First-principles data

## W2BiAgO8 (C2/m)
DFT-r2SCAN results
electronic permittivity by r2SCAN: 5.21

## Sc3CoC4 (Immm)
r²SCAN+rVV10 results
density: 4.57 g/cm³
energy above competing phases: -57 meV/atom
cohesive energy: 6.62 eV/atom
states at Fermi level: 0.26 per eV per atom

## AlAuZr (P6_3mc)
DFT-r2SCAN results
energy of formation: -0.70 eV per atom

## GaCoFe3 (R-3m), (0001)-oriented surface
r²SCAN+rVV10 results
surface energy: 2.52 J/m²

## LaZn2PN4 (I-42m)
an estimate of Ce³⁺'s light (PBEsol ΔSCF and a learned potential's force constants, scaled to measurement) results
estimated energy of Ce³⁺'s 5d-4f emission: 2.83 eV

## Zr4As3 (I-43d)
r²SCAN+rVV10 results
shear modulus: 67 GPa
Young's modulus: 173 GPa

## GaIn26P27 (F-43m)
DFT-r2SCAN results
electronic permittivity by r2SCAN: 9.62

## TaZr3C2N2 (R-3m), (01-18)-oriented surface, slab: large
learned potential, on a structure that it relaxed and DFT didn't results
adsorption energy of O by a learned potential, on a structure that it relaxed and DFT didn't: -0.57 eV

## Ba5O4 (I4/m)
DFT-r2SCAN results
energy of formation: -2.39 eV per atom

## RbCuPdSe5 (P21/m)
r²SCAN+rVV10 results
energy of formation: -0.50 eV per atom

## Th4Ni2InGe4 (C2/m)
DFT-r2SCAN results
energy of formation: -0.71 eV per atom

## Be7Cd8SnGe16P32 (C2), no spin
r²SCANh results
energy of formation: -0.17 eV per atom